First-principles data

We ran DFT (PBE) on Hg3ZnCdSeTe4 (Cm) (+2.4% biaxial strain in the (010) plane) and found that its average volume per atom is 34.9 Å^3/atom.
When wurtzite gallium nitride (ε_biax = +1.5% in the (11-20) plane) is calculated with Tersoff (force field) (remark: without LO-TO splitting), the ω_max(Γ) is 771 cm-1. In the lab, unstrained GaN (P63mc) shows a highest zone-centre phonon of 692 cm⁻¹ (300 K, inelastic x-ray scattering).
We ran DFT (r2SCAN) on AuCu9In2 (Cmmm) (at 6 GPa) and found that its DOS within ~0.4 eV of E_F is 0.294 states/eV per atom.
When Cr3FeC4 (Pmmm, no. 47) is calculated with PET-OMat-S (machine-learned potential), the average volume per atom is 8.4 Å^3/atom.
When BaCaHf2O6 (P4mm) is calculated with SCAN (remark: doubtful), the directional harmonic mean hole mass ⟨1/m_h*⟩⁻¹ is 1.732 mₑ.
When Co6MoNb (P-6m2, no. 187) (uniaxial strain ε = -2.25% along [0001]) is calculated with DFT (PBE) (remark: doubtful), the magnetic moment per atom is 0.21 Bohr magnetons per atom.
We ran PET-OMat-S (machine-learned potential) on Cu2ZrHfSi4 (P4mm, no. 99) and found that its elastic stiffness c44 is 99.10 GPa.
We ran DFT (PBEsol) on MoHfN (P3m1, no. 156) and found that its ΔE_f is -0.90 eV/atom.